Simulation summary

r2SCAN+U run on LiFe₈O₁₂ (space group P1, #1) finished: shear elastic modulus = 71 GPa, Young's modulus = 187 GPa
DFT-r2SCAN run on Sr₂IrNbO₆ (space group C2/m, #12), (010) surface plane finished: surface energy per unit area = 1.57 J/m^2
DFT-PBEsol run on Ca₅Sb₃ (space group P6₃/mcm, #193) finished: shear elastic modulus = 28.8 GPa, Young's modulus = 70 GPa
HSE06+D3 run on C₆H₅OF (space group P2₁, #4) finished: computed minimum direct band gap = 4.97 eV, mass density = 1.48 g cm⁻³, decomposition energy ΔEd (compound minus competing phases) = 241 meV/atom
DFT-r2SCAN run on omega-phase Ti, spin-restricted finished: cell volume per atom = 17.0 Å³/atom [experimental value: Ti (P63/mmc): volume = 17.64 Å³/atom (diffraction)]
r2SCAN (on a learned potential's structures, which DFT didn't relax again where its forces were small, with any size correction from that potential's own relaxations) run on Y₆MgSi₂S₁₄ (space group P3, #143), ion: Mg, by: vacancy, directions: 1 finished: Mg vacancy migration barrier along the lowest-energy path = 1.18 eV
vdW-DF-cx run on beta-As2Te3 (space group R-3m) finished: mass density = 6.46 g cm⁻³, decomposition energy ΔEd (compound minus competing phases) = -11 meV/atom, total density of states (TDOS) at EF = 0.01 per eV per atom [experimental value: As2Te3 (C2/m): density = 6 g/cm³ (300 K)]
the RPA on a reaction (on r2SCAN's orbitals) run on cubic perovskite NaMgH₃, reaction: release_H2 finished: RPA H₂ release energy = 0.87 eV per molecule
r2SCAN+rVV10 run on CaPb2Sb2 (space group R-3m) finished: net magnetization = 0.00 Bohr magnetons per atom
r2SCAN+DMFT at 600 K with a fixed double counting run on Mn2Co3Al (space group Cmmm) finished: minimum of the magnetic-ion character at the VBM and at the CBM (DMFT, 0 if gapless or if the gap is set by a wide band) = 0.00 %, mean persistent Mn moment (DMFT) = 3.13 μB
DFT-r2SCAN run on ScInTe₃ (space group Cmc2₁, #36), (010) surface plane finished: surface energy per unit area = 0.03 J/m^2
r2SCAN+DMFT at 600 K with J = 0.48 eV and a fixed double counting run on Tb2Cr2C3 (space group C2/m), j: 0.48, double counting: fixed, bands: r2scan, kelvin: 600 (remark: 4f levels left out) finished: minimum of the magnetic-ion character at the VBM and at the CBM (DMFT, 0 if gapless or if the gap is set by a wide band) = 0.00 %
DFT-r2SCAN run on RbSbO₂ (space group C2/c, #15), (110) surface plane finished: surface energy per unit area = 0.24 J/m^2
r2SCAN+rVV10 run on K₂WSe₄ (space group Pnma, #62), (210) surface plane finished: surface energy per unit area = 0.25 J/m^2
DFT-r2SCAN run on Ca3Al2O6 (space group C2/m) finished: formation energy per atom = -3.07 eV atom⁻¹ [experimental value: Ca3Al2O6 (Pa-3): formation enthalpy = -3561 kJ/mol (298 K)]
DFT-r2SCAN run on Sc₄AuCd₃ (space group P4/mmm, #123) finished: shear elastic modulus = 37 GPa, Young's modulus = 96 GPa
DFT-r2SCAN run on SrAuZn₂Ge (space group I4mm, #107) finished: mass density = 7.91 g cm⁻³, decomposition energy ΔEd (compound minus competing phases) = -19 meV/atom, cohesive energy Ec = 2.94 eV atom⁻¹, total density of states (TDOS) at EF = 0.29 per eV per atom
DFT-r2SCAN run on Ti₃Mn₂Hg (space group P4/mmm, #123) finished: formation energy per atom = -0.13 eV atom⁻¹
DFT-r2SCAN run on Mn7Fe (space group Fm-3m) finished: largest local moment = 3.84 μB, saturation magnetic polarisation Js = 1.19 T, modulus of the electron spin polarization P(EF) = 84 %, lowest energy among non-FM spin configurations, referenced to FM = -178 meV per magnetic atom
DFT-r2SCAN run on GaTi₄N₃ (space group P6₃/mmc, #194) finished: shear elastic modulus = 158 GPa, Young's modulus = 381 GPa
DFT-r2SCAN run on Ni2Ge (space group P63/mmc), (11-20) surface, no spin finished: vacuum work function = 4.94 eV
r2SCAN+U+rVV10 run on Ba₂CuF₆ (space group Cmce, #64) finished: mass density = 5.63 g cm⁻³, decomposition energy ΔEd (compound minus competing phases) = -21 meV/atom
DFT-r2SCAN run on Nb₃Mn₇FeIn (space group P3m1, #156) finished: bulk modulus B0 = 99 GPa
DFT-r2SCAN run on Y₂OSe₂ (space group C2/m, #12) finished: computed band gap = 2.08 eV